First-principles data

Calculations on AuMn (space group Pm-3m) with MACE-MPA-0 (machine-learned potential) (remark: not the ground state) yield a V/N of 16.6 Å3/atom. With DFT-r2SCAN, we obtain for CaMgAsCl (space group Pmm2) a V/N of 24.3 Å3/atom. Calculations on Al₄GaInN₆ (space group Cm, #8) with MACE-MPA-0 (machine-learned potential) yield a V/N of 11.6 Å3/atom. With DFT-PBEsol, we obtain for K2NiF4-type Sr<sub>2</sub>MoO<sub>4</sub> (under an applied pressure of 3 GPa) a V/N of 13.5 Å3/atom. Calculations on Mg2Hg3SeTe4 (space group Imm2) with DFT-r2SCAN yield a V/N of 33.6 Å3/atom. With DFT-PBEsol, we obtain for CaGdCuO4 (space group I4mm) a V/N of 11.7 Å3/atom. Calculations on Ga8P7As (space group Cm) with DFT-r2SCAN yield a V/N of 20.5 Å3/atom. Calculations on InVN<sub>2</sub>Cl<sub>2</sub> (space group Cm) (-3% (100) biaxial strain) with PET-MAD-S 1.6+D3(BJ) (machine-learned potential) yield a V/N of 18.2 Å3/atom. Calculations on TiMn2 (space group P63/mmc) with MACE-MPA-0 (machine-learned potential) yield a V/N of 12.7 Å3/atom. Measurements on TiMn2 (P63/mmc) find a volume of 13.27 Å³/atom (diffraction). With DFT-PBEsol, we obtain for Ti2SiGeO8 (space group Immm) (+1.5% biaxial strain in the (001) plane) a V/N of 9.8 Å3/atom. With DFT-PBE, we obtain for PrTiO<sub>3</sub> (space group R-3c) (+2% (0001) biaxial strain) a V/N of 12.4 Å3/atom. Calculations on HfZr<sub>2</sub>N<sub>3</sub> (space group I4/mmm) with DFT-PBE yield a V/N of 12.0 Å3/atom. With SevenNet-l3i5 (machine-learned potential), we obtain for WMoN<sub>2</sub> (space group P-3m1) a V/N of 10.3 Å3/atom. With DFT-PBEsol, we obtain for GdCo<sub>3</sub>B<sub>2</sub> (space group P6/mmm) (+1.5% uniaxial strain parallel to [0001]) a V/N of 10.6 Å3/atom. When unstrained GdCo3B2 (P6/mmm) is measured, the volume is 11.15 Å³/atom (diffraction). With WC, we obtain for AgBiS2 (space group R-3m) a V/N of 21.4 Å3/atom. When AgBiS2 (P-3m1) is measured, the volume is 22.79 Å³/atom (diffraction). Calculations on InGaSe<sub>2</sub> (space group I4/mcm) with PET-OMAD-S (machine-learned potential) yield a V/N of 24.6 Å3/atom. With PBE+U, we obtain for EuV<sub>6</sub>Sn<sub>6</sub> (space group P6/mmm) a V/N of 19.1 Å3/atom. With PET-OMat-S (machine-learned potential), we obtain for MgZn<sub>7</sub>O<sub>8</sub> (space group Pm) (-0.8% uniaxial strain parallel to [010]) a V/N of 12.4 Å3/atom. With PET-MAD-S 1.6 (machine-learned potential), we obtain for Ba2PbSnO6 (space group P4/mmm) a V/N of 15.0 Å3/atom. With PET-OMat-S (machine-learned potential), we obtain for AlVN2H (space group P-6m2) (+2% biaxial strain in the (0001) plane) a V/N of 9.3 Å3/atom. With DFT-PBE, we obtain for SnGe (space group I-4m2) a V/N of 24.4 Å3/atom. With r2SCAN+D3(BJ), we obtain for ZrSe<sub>3</sub> (space group P2<sub>1</sub>/m) (-0.75% uniaxial strain parallel to [100]) a V/N of 23.8 Å3/atom. When unstrained ZrSe3 (P21/m) is measured, the volume is 23.74 Å³/atom (diffraction). With PET-MAD-S 1.6 (machine-learned potential), we obtain for Ga<sub>3</sub>Sc<sub>2</sub>Sb<sub>5</sub> (space group Imm2) a V/N of 31.8 Å3/atom. With EDIP (force field), we obtain for 3C-SiC (space group F-43m) a V/N of 10.4 Å3/atom. Experimentally, SiC (F-43m) has a volume of 10.35 Å³/atom (diffraction). With DFT-PBEsol, we obtain for NiAuSn<sub>6</sub>Bi<sub>2</sub> (space group C2) (-0.75% (010) biaxial strain) a V/N of 24.4 Å3/atom. With DFT (LDA), we obtain for Ba<sub>2</sub>ZrTiO<sub>6</sub> (space group Fm-3m) (under an applied pressure of 5 GPa) a V/N of 12.9 Å3/atom. Calculations on Pt with DFT-PBE yield a V/N of 15.6 Å3/atom. Experiment gives it a volume of 15.09 Å³/atom (diffraction). Calculations on SiIn (space group I-4m2) with DFT-PBE yield a V/N of 21.6 Å3/atom. With DFT-PBEsol, we obtain for monoclinic WP<sub>2</sub> a V/N of 14.5 Å3/atom. As measured, it has a volume of 14.60 Å³/atom (diffraction). Calculations on As<sub>2</sub>Sb<sub>2</sub>Se<sub>3</sub>Te<sub>3</sub> (space group Cm) with rev-vdW-DF2 yield a V/N of 28.4 Å3/atom. With WC, we obtain for L10 TiGa a V/N of 15.2 Å3/atom. Calculations on ZrTi<sub>4</sub>N<sub>5</sub> (space group R-3m) (+1.6% (10-10) biaxial strain) with PET-OMat-S (machine-learned potential) yield a V/N of 10.3 Å3/atom.